Computed values

RuZrMo4N6 (ruthenium zirconium molybdenum nitride) (space group P3m1), +1% [1-100] uniaxial strain | PBE | V/N: 10 Å^3/atom
HfFeSn (space group Pnma) | PBE | V/N: 18 Å^3/atom
ordered Si2.5Ge0.5Sb4 (space group Pm) | PBE | V/N: 33 Å^3/atom
ordered Mg0.5Zn0.5O (space group Pmn21), -2.4% [001] uniaxial strain | rigid-ion Morse (force field) | V/N: 12 Å^3/atom
cristobalite-type boron arsenate (space group I-4), +1% [110] uniaxial strain | PET-OMAD-S+D3(BJ) (machine-learned potential) | V/N: 11 Å^3/atom; vs lab value: unstrained BAsO4 (I-4): volume 11.26 Å³/atom (diffraction)
MgCdHgS3 (magnesium cadmium mercury sulfide) (space group P3m1) | PET-OMAD-S (machine-learned potential) | V/N: 24 Å^3/atom
HfPbO4 (hafnium lead oxide) (space group P-4m2) | r2SCAN | V/N: 12 Å^3/atom
delta-molybdenum mononitride (space group P63mc) | SevenNet-l3i5 (machine-learned potential) | V/N: 10 Å^3/atom; vs lab value: volume 10.01 Å³/atom (diffraction)
copper tantalum selenide (space group P-43m) | PBE | V/N: 24 Å^3/atom
Ag2ZnSiH8 (space group P3m1) | PET-MAD-S 1.6 (machine-learned potential) | V/N: 14 Å^3/atom
fcc ruthenium | PBEsol | V/N: 13 Å^3/atom; vs lab value: Ru (P63/mmc): volume 13.57 Å³/atom (diffraction)
Li2TaSbO6 (space group R3), under 9 GPa pressure | PBE | V/N: 10 Å^3/atom
HfTaN2 (space group P-6m2), +1% uniaxial strain along [0001] | PBEsol | V/N: 11 Å^3/atom
potassium zirconate (space group Pnma) | PET-OMAD-S (machine-learned potential) | V/N: 17 Å^3/atom; vs lab value: volume 18.20 Å³/atom (diffraction)
MnFeCo6 (space group P4/mmm) | MEAM (force field) | V/N: 11 Å^3/atom
ZrVC2 (space group R-3m) | MACE-MPA-0 (machine-learned potential) | V/N: 11 Å^3/atom
InGaAlN3 (indium gallium aluminum nitride) (space group Cm), under biaxial strain of +1.2% in the (010) plane | PBE | V/N: 13 Å^3/atom
K2PdO2 (space group Immm) | PBE | V/N: 18 Å^3/atom
intermetallic ErLa4V5 (space group P4/mmm) | PBE | V/N: 25 Å^3/atom
ZrSi5C6 (space group R3) | PBE | V/N: 11 Å^3/atom
vacancy-ordered double perovskite Cs2PdBr6 (space group Fm-3m) | PBEsol | V/N: 33 Å^3/atom
ordered Hf0.75Ti0.25O2 (space group Cmmm) | PBE | V/N: 11 Å^3/atom
marcasite-type ruthenium diantimonide | PBEsol | V/N: 21 Å^3/atom; vs lab value: volume 21.05 Å³/atom (diffraction)
B2 MgTl | AM05 | V/N: 24 Å^3/atom; vs lab value: volume 23.88 Å³/atom (diffraction)